Computed values

With MS2, we obtain for Cd₂S₂SeZn (space group No. 119) (remark: doubtful: it includes the strain energy of another functional's geometry) an E_f of -0.63 eV/atom.

Calculations on In5Al2PAs6 (space group Imm2) (-0.5% biaxial strain in the (001) plane) with DFT (PBEsol) yield an E_strain of 0.358 meV per atom and a mean in-plane normal stress in the tension-positive convention of -0.426 GPa.

With optB88-vdW, we obtain for costibite (cobalt antimony sulfide) (-3% biaxial strain parallel to (100), zero out-of-plane strain) an E_strain of 30.03 meV per atom and a mean in-plane normal stress in the tension-positive convention of -9.811 GPa.

Calculations on CdGeNi₂O₅ (space group No. 129) with PBE+U yield a largest atomic spin magnetic moment of 1.790 Bohr magnetons.

With LDA (VWN), we obtain for ordered PbS₀.₅Se₀.₅ (space group No. 129) (remark: doubtful: the gap is so narrow that the bands may be inverted) an orientationally averaged effective hole mass (harmonic average) of 0.114 mₑ.

With SevenNet-l3i5 (machine-learned potential), we obtain for ordered Hf₀.₅Zr₀.₅RuO₄ (space group No. 21) (remark: not the ground state) a bulk modulus K of 202 GPa.

Calculations on ordered PbS₀.₅Se₀.₂₅Te₀.₂₅ (space group No. 10) with DFT (PBE) yield a wavenumber of the lowest-lying optical phonon at the Brillouin zone centre (negative if imaginary) of -27.53 cm⁻¹.

With GFN1-xTB (tight binding), we obtain for ordered W₀.₅Mo₀.₅S₁.₅Se₀.₅ (space group No. 156) (uniaxial strain ε = -3% along [1-100]) (remark: doubtful) an electron effective mass m* of 1.25 mₑ.

Calculations on InCd3 (space group Pm-3m) with PET-OMat-S (machine-learned potential) yield a volume per atom of 24.2 Å³/atom.

In experiments on AlTaO4 (C2/m), the volume is 11.73 Å³/atom (diffraction). Calculations on AlTaO4 (space group P1) (Cm order with 62% unlike pairs) with PET-MAD-S 1.6 (machine-learned potential) yield a volume per atom of 12.4 Å³/atom.

With DFT (PBEsol), we obtain for ordered Sn₀.₂₅Si₀.₇₅O₂ (space group No. 47) (remark: doubtful: it includes the strain energy of another functional's geometry) an energy per atom referenced to the Immm atomic arrangement of 48.31 meV per atom.

Calculations on Ge₂S₅SbSc (space group No. 156) with DFT (LDA) (remark: doubtful: it includes the strain energy of another functional's geometry) yield an E_f of -0.80 eV/atom.

Calculations on CoMnNi₆ (space group No. 123) (-1.6% biaxial strain parallel to (001)) with DFT (PBEsol) yield a lattice parameter along the a axis of 3.431 angstrom, a lattice parameter c of 7.125 angstrom, a volumetric mass density of 9.227 g/cm³, a mean NN distance of 2.426 angstrom, a shortest Co–neighbor distance in the first coordination shell of 2.426 angstrom and a distance from cobalt to the furthest atom in its first coordination sphere of 2.445 angstrom.

With DFT (PBEsol), we obtain for Hf₂MoN₄Zr (space group No. 156) (at a pressure of 7.5 GPa) a volume change of -2.615 %.

With DFT (PBEsol), we obtain for ordered Li₉Sn₂.₅Si₁.₅ (space group No. 156) (lattice fixed to that of Li₁₈Si₃Ge₅) a mean density of states in a window of roughly ±0.4 eV centred on E_F of 0.199 states/eV per atom.

In experiments on GdRhIn5 (P4/mmm), a = 4.606, c = 7.439 Å (single crystal, single-crystal X-ray diffraction). Calculations on GdRhIn5 (space group P4/mmm) with DFT (PBEsol) yield a volumetric mass density of 8.837 g/cm³, a mean NN distance of 2.867 angstrom, a lattice parameter along the a axis of 4.600 angstrom, a lattice parameter c of 7.408 angstrom and a mean distance between the gadolinium site and the 12 closest atoms of 3.220 angstrom.